Simulation summary

crystal; symmetry; case; observed; theory; calculated widest DOS gap near the Fermi level EF [eV]; calculated E_LUMO − E_HOMO [eV]
ordered Mg₀.₅Zn₀.₅O; R3m, #160; neutral Mg_Zn center, 28-atom cell; Mg0.5Zn0.5O (alloy, P63mc): band gap 4.5 eV (film); HSE06@PBE; 3.714; 3.714